Q: What does WC give for fluorite-type AuGa2?
A: The volume is 19.3 Å³ per atom.
Measurements on it find a volume of 18.57 Å³/atom (diffraction).

Q: What does PET-MAD-S 1.6 (machine-learned potential) give for L12 Ni3Si (at p = 3 GPa)?
A: The volume is 10.3 Å³ per atom.

Task: estimate the MACE-MPA-0 (machine-learned potential) result for beta-brass (CuZn) (Pm-3m) (+1% biaxial strain in the (111) plane).
Answer: volume 13.2 Å³ per atom
Measurements on unstrained CuZn (Pm-3m) find a volume of 12.77 Å³/atom (diffraction).

Task: estimate the PBEsol result for Ag (Fm-3m).
Answer: volume 16.7 Å³ per atom
In experiments on it, the volume is 16.87 Å³/atom (diffraction).

Task: estimate the r²SCAN result for BrKO3 (R3m) (biaxially strained by +3.6% in the (0001) plane).
Answer: volume 17.2 Å³ per atom
Experimentally, unstrained BrKO3 (R3m) has a volume of 16.95 Å³/atom (diffraction).

Q: What does vdW-DF-cx give for fluorite-type H2Lu (biaxially strained by +2.25% in the (001) plane)?
A: The volume is 10.5 Å³ per atom.
Experimentally, unstrained H2Lu (Fm-3m) has a volume of 10.62 Å³/atom (diffraction).

Q: What does rSCAN give for FK (Fm-3m) (at p = 15 GPa)?
A: The volume is 14.8 Å³ per atom.
Measurements on FK (Fm-3m) at ambient pressure find a volume of 19.11 Å³/atom (diffraction).

Task: estimate the PET-OMAD-S (machine-learned potential) result for Ba3PbF8 (Pm-3m).
Answer: volume 18.9 Å³ per atom

Q: What does Tersoff (force field) give for zincite (OZn) (biaxially strained by +2% in the (0001) plane)?
A: The volume is 12.0 Å³ per atom.
When unstrained OZn (P63mc) is measured, the volume is 11.90 Å³/atom (293 K, diffraction).

Task: estimate the LDA result for body-centered cubic Mo.
Answer: volume 15.0 Å³ per atom
Measurements on it find a volume of 15.57 Å³/atom (diffraction).

Q: What does PBEsol give for BInP2 (P-4m2)?
A: The volume is 17.5 Å³ per atom.

Task: estimate the PET-OMAD-S (machine-learned potential) result for α-Sn (Fd-3m) (biaxially strained by -3% in the (001) plane).
Answer: volume 33.9 Å³ per atom
When unstrained Sn (Fd-3m) is measured, the volume is 34.19 Å³/atom (diffraction).

Q: What does PBEsol give for hexagonal La2O2S (biaxially strained by +0.8% in the (0001) plane)?
A: The volume is 19.4 Å³ per atom.
As measured, unstrained La2O2S (P-3m1) has a volume of 19.70 Å³/atom (diffraction).

Task: estimate the PBEsol result for hcp Cd.
Answer: volume 21.0 Å³ per atom
Experiment gives it a volume of 21.59 Å³/atom (diffraction).

Q: What does PBE give for Al2MgS4 (Fd-3m)?
A: The volume is 19.5 Å³ per atom.
Experimentally, Al2MgS4 (Pnma) has a volume of 19.10 Å³/atom (diffraction).

Task: estimate the LAK result for Cu3Au-type TiZn3.
Answer: volume 15.3 Å³ per atom
Experiment gives it a volume of 15.20 Å³/atom (diffraction).